Simulation summary

With MACE-MPA-0 (machine-learned potential), we obtain for In4Al3Sb7 (R3m) (+3% biaxial strain in the (0001) plane, other dimensions held) a total energy per atom referenced to zero strain of 18.00 meV per atom and a direction-averaged in-plane stress σ_ip (positive for tension) of 2.692 GPa.

Calculations on rhombohedral scandium(III) selenide (R-3) with SevenNet-l3i5 (machine-learned potential) yield a G_VRH of 25.61 GPa, a VRH-averaged elastic modulus E of 64.98 GPa, an elastic modulus C11 of 85.35 GPa, an elastic modulus C12 of 31.06 GPa, an elastic modulus C13 of 28.59 GPa and an elastic modulus C33 of 74.68 GPa.

With HSE06, we obtain for rhombohedral Rb3KIn4As4H4 (R3m) a formation energy of -0.4 eV atom⁻¹.

With r2SCAN, we obtain for tetragonal K2TaSBr5 (I4mm) a formation energy of -1.6 eV atom⁻¹.

With HSE06, we obtain for CaIn2CdCl6 (R3) (remark: doubtful: two programs disagree under PBEsol) a theoretical electronic band gap of 4.4 eV.

Calculations on monoclinic lanthanum zirconate (C2/m) ((001)-plane biaxial strain: +1.5%) with PBEsol yield a theoretical E_g^dir of 4.131 eV.

Calculations on MgCu2In2S5 (P1) (P1 order) with r2SCAN yield a formation energy of -0.8 eV atom⁻¹.

With GLLB-SC, we obtain for monoclinic C2H8IN (C2/m) a conduction-band effective mass of 0.83 m_e.

Calculations on tetragonal Pb2HFBr2 (P-4m2) with PET-MAD-S 1.6 (machine-learned potential) (remark: doubtful: it relaxed to a cell whose proportions differ from the given one's by over 8%; without LO-TO splitting) yield a highest Γ-point phonon frequency of 627 cm^-1.

Calculations on orthorhombic Mg3STe2 (Imm2) with r2SCAN yield a softest optical mode frequency at q = 0 (negative if unstable) of 57.19 cm^-1.

Calculations on monoclinic copper germanium sulfide (+3.38% shear deformation between [001] and [010]) with HSE06 yield a theoretical E_g^dir of 1.425 eV, a total energy per atom referenced to zero strain of 2.586 meV per atom and a shear stress of 1.332 GPa. In the lab, unstrained Cu2GeS3 (Cc) shows a band gap of 1.65 eV (powder, 295 K, quantum-efficiency edge).

Calculations on Na5CuO2Te (P4/mmm) with MACE-MPA-0 (machine-learned potential) (remark: without LO-TO splitting) yield a highest Γ-point phonon frequency of 607 cm^-1.

With SevenNet-0 (machine-learned potential), we obtain for NbCo8 (I4/mmm) a formation energy of -0.1 eV atom⁻¹.

Calculations on rhombohedral LiScPb2O6 (R3) with LDA yield a conduction-band effective mass of 0.41 m_e.

Calculations on rhombohedral SrZrSb2 (R-3m) with r2SCAN yield an average DOS within approximately ±0.2 eV of the Fermi level of 0.191 states/eV per atom and an avg. Fermi velocity v_F of 5.613 10⁵ m/s.

With PET-MAD-S 1.6 (machine-learned potential), we obtain for orthorhombic Sc2PSe (Pmmn) a softest optical mode frequency at q = 0 (negative if unstable) of 96.94 cm^-1.